| Compound | Symmetry | System | Theory | Remark | Result | experiment |
|---|---|---|---|---|---|---|
| aluminum indium arsenide Al3InAs4 | P-43m | - | GFN1-xTB (tight binding) | - | largest normal-mode wavenumber at the simulation cell's Brillouin-zone center 354.9 cm⁻¹ | - |
| Nb1 S2 Se2 W1 | P-6m2 | Mo-on-W substitution, 1/4 substitution | DFT (LDA) | doubtful | average DOS within approximately ±0.4 eV of the Fermi level 0.403 states/eV per atom | - |
| GaP | P3m1 | Te substituting for P, 1 in 18 | DFT-PBE | - | lattice parameter a 3.934 Å; cell parameter along the c axis 6.398 Å; mean dopant–neighbour distance over the 4 closest atoms 2.691 Å; relative variation of the volume per atom 2.775 % | - |
| WZ InP | - | - | Vashishta (force field) | - | average volume per atom 26 Å³ per atom | InP (F-43m): volume = 25.41 Å³/atom (diffraction) |
| As1 O6 Pb1 Sb1 | P312 | (11-20) slab, 7.8 Å thin film | DFT-r2SCAN | - | electron affinity 4.4 eV | - |
| CuPt-ordered InGaAs2 | R3m | (11-20) surface, 4.2 Å film | DFT-PBE | - | average nearest-neighbor distance 2.486 Å; z_max − z_min of the slab's atomic positions 2.825 Å; smallest interatomic separation 2.429 Å | - |
| Mg2CdZnO4 | R3m | Al substituting for Zn, 1 in 4 | DFT-PBE | doubtful | total spin moment m_s of the cell 0.111 μ_B; maximum atom-resolved spin moment 0.018 μ_B | - |
| H2 Na1 O2 Rb1 | Pm | Ba-on-Rb substitution, 1/6 substitution | DFT-r2SCAN | doubtful: it includes the strain energy of another functional's geometry | energy of substitution -1.4 eV | - |
| zirconium tantalum nitride ZrTaN2 | C2/m | - | PET-MAD-S 1.6 (machine-learned potential) | - | minimum optical phonon frequency ω_min at the Γ point (imaginary modes negative) 125.1 cm⁻¹ | - |
| magnesium tin arsenide MgSnAs2 | R3m | (11-20) slab, 8.6 Å thin film | MACE-MPA-0 (machine-learned potential) | - | surface energy γ 0.4 J m⁻² | - |
| C1 N2 Zr3 | P-3m1 | neutral C-on-N antisite, 24-atom cell, chemical potentials of the pure elements | SevenNet-0 (machine-learned potential) | - | defect formation enthalpy ΔH_f 1.5 eV | - |
| Ge1 Mo1 Si1 | I4mm | (110) slab, 4.6 Å thin film | BLYP | doubtful: it includes the strain energy of another functional's geometry | surface energy γ 1.1 J m⁻² | - |